First-principles data

Crystal; Symmetry; System; Theory; Remark; Calculated band gap E_g [eV]; experimental value
MoSSe; P-6m2, hexagonal; [1-100]–[11-20] shear strain: +1.8%; HSE06@PBE; -; 1.20; MoSSe (P3m1): optical gap = 1.78 eV (film, 1 layer, 0 K, photoluminescence of the neutral exciton)
SnSiO4; Cmmm, orthorhombic; biaxially strained by -4.5% in the (100) plane, cell otherwise fixed; HSE06@PBE; -; 5.17; -
SnGeO4; P21/c, monoclinic; biaxially strained by -1% in the (001) plane; GLLB-SC; -; 3.12; -
In2GaAlO6; P-6m2, hexagonal; uniaxially strained by +1.5% along [11-20]; r²SCAN+rVV10; -; 2.64; -
NbWMoS6; Cm, monoclinic; biaxially strained by -1.5% in the (010) plane; PBE+D3(BJ); -; 0.00; -
CdTiCl6; -; sheet; RPBE; -; 2.04; -
ScPS4; I-4, tetragonal; -; HSE03; -; 1.99; -
Al2AsSb; R3m, rhombohedral; -; DFT-PBEsol; -; 0.31; -
Sr2HfNbO6; P4/mmm, tetragonal; under an applied pressure of 3 GPa; DFT-PBEsol; -; 0.00; -
K2Li8TaNbO10; P1, triclinic; biaxially strained by +0.8% in the (010) plane; hybrid DFT (HSE06); -; 5.71; -
YGa2AlN4; Pm, monoclinic; -; PW91; -; 1.68; -
BiVN2F2; Cmmm, orthorhombic; [001]–[100] shear strain: +2.25%; DFT-PBE; -; 0.00; -
TaNb5N6; R32, rhombohedral; under an applied pressure of 9 GPa; DFT-PBE; -; 0.00; -
high cristobalite (SiO2); -; uniaxially strained by -1.2% along [001]; B3LYP; -; 7.32; unstrained SiO2 (amorphous, fused silica): band gap = 9.0 eV (298 K)
TiO2; P42/nmc; on the lattice of HfO2; hybrid DFT (HSE06); -; 3.17; unstrained TiO2 (phase not stated): band gap = 3.05 eV (above 800 K)
TaNbCo6; P-6m2, hexagonal; uniaxially strained by -2.4% along [0001]; DFT-PBEsol; -; 0.00; -
PbSi7C8; P3m1, trigonal; -; DFT-PBE; doubtful: the gap is so narrow that the bands may be crossed or inverted; 0.02; -
Li4SrN2; I41/amd, tetragonal; -; DFT-PBEsol; -; 0.99; -
beta-Si3N4; -; -; DFT (r2SCAN); -; 4.93; Si3N4 (amorphous): band gap = 5.0 eV (stoichiometric)
ZrTe2; P-3m1, trigonal; at the lattice parameters of RhTe2; r²SCAN+rVV10; -; 0.00; -
AlN; Fm-3m, cubic; -; vdW-DF2; -; 4.17; AlN (phase not stated): band gap = 6.2 eV (extrapolated to 0 K, Varshni fit)
GeBi2Sb2S7; P3m1, trigonal; -; DFT (LDA); -; 0.38; -
CuCdGaO3; P3m1, trigonal; under an applied pressure of 8 GPa; DFT-PBEsol; -; 0.00; -
CaPbZr2O6; I-42m; -; HSEsol; -; 4.41; -
RuFe3Si4; R3; -; DFT (r2SCAN); -; 0.24; -
Hf4S7Se; R3m, rhombohedral; -; HSEsol; -; 1.21; -
LaSi; Cmcm, orthorhombic; -; r²SCAN+D4; -; 0.00; LaSi (Pnma): band gap = 0 eV (a metal, no gap)
Ge3Si; P-4m2, tetragonal; -; DFT (r2SCAN); -; 0.55; -
Sc3InAlN5; R3m, rhombohedral; -; WC; -; 0.58; -
CdRh2O4; Fd-3m, cubic; -; DFT-PBEsol; -; 0.75; -
Mn3Ni5; Im-3m, cubic; -; DFT-PBE; -; 0.00; -
TlVP2Br2; P-6m2; on the lattice of InVP2Br2; vdW-DF2; -; 0.00; -